Calculated properties

| formula | space group | case | theory | result | experiment |
|---|---|---|---|---|---|
| Fe4CoPt2Ni | Amm2 | - | PBEsol | length of lattice vector a 4.198 Å; unit cell dimension b 5.160 Å; lattice parameter c 8.947 Å | - |
| Cu2O | P42/nnm | point defect Mn_{Cu}, (001)-oriented, in-plane biaxial strain of -1.5%, 1 of 16 sites doped | PBEsol | length of lattice vector a 4.170 Å; lattice parameter c 4.356 Å; average distance from the impurity site to the 2 nearest atoms 1.872 Å; volume change per atom 0.728 % | - |
| CrB-type SrSi | - | - | PBE | length of lattice vector a 4.820 Å; unit cell dimension b 11.39 Å; lattice parameter c 4.048 Å; crystal density 3.460 g cm⁻³; average nearest-neighbor distance 2.877 Å; minimum atomic pair distance r_min 2.492 Å | a = 4.826, b = 11.337, c = 4.052 Å (on the paper's own axes), density 3.49 g/cm³ (X-ray) |
| Ta2TiC3 | Immm | - | PBE | length of lattice vector a 3.136 Å; unit cell dimension b 4.437 Å; lattice parameter c 9.406 Å; crystal density 11.31 g cm⁻³; average nearest-neighbor distance 2.204 Å; minimum atomic pair distance r_min 2.202 Å | - |
| Ga2Al3As4Sb | Cm | Sn substituting for Ga (next to 1 As and 3 Sb), 1 in 6 | PBEsol | length of lattice vector a 7.118 Å; unit cell dimension b 4.084 Å; lattice parameter c 16.93 Å; average distance from the impurity site to the 4 nearest atoms 2.723 Å; volume change per atom 1.708 % | - |
| Li7SbO6 | R3 | - | PBEsol | length of lattice vector a 5.561 Å; lattice parameter c 14.52 Å | a = 5.393, c = 15.084 Å (diffraction) |
| W4S7Te | P3m1 | Cl substituting for S (site 2 of 7), 1 in 21 | PBE+D3(BJ) | length of lattice vector a 3.194 Å; lattice parameter c 24.74 Å; average distance from the impurity site to the 3 nearest atoms 2.541 Å; volume change per atom 0.363 % | - |
| ScTaRu2Si2 | Pmn21 | - | r²SCAN | length of lattice vector a 4.007 Å; unit cell dimension b 6.291 Å; lattice parameter c 7.240 Å; crystal density 8.811 g cm⁻³; average nearest-neighbor distance 2.524 Å; mean interatomic distance between tantalum and its 16 nearest neighbouring atoms 3.014 Å | - |